- MgSO4 (space group Cmcm, #63), sheared by +1.8% between the [010] and [100] axes: DFT (PBE) (remark: doubtful) hole effective mass (harmonic mean over directions) 2.268 m_e
- Nb3Fe3Ga2C2 (space group P-4m2), on the lattice of Cr3Fe3Ga2C2: DFT (PBE) mean distance to the closest neighbouring atom 2.038 Å, ⟨dNN⟩ (Nb site, 2-fold coordination) 1.948 Å
- Ag2GeO2 (space group C2/c): DFT (PBEsol) hole effective mass (harmonic mean over directions) 0.806 m_e
- In2S3 (space group R-3c): GW (G0W0@PBEsol) computed bandgap energy 1.1 eV [lab value: In2S3 (beta, tetragonal, I41/amd): band gap = 2.0 eV (single crystal, optical absorption)]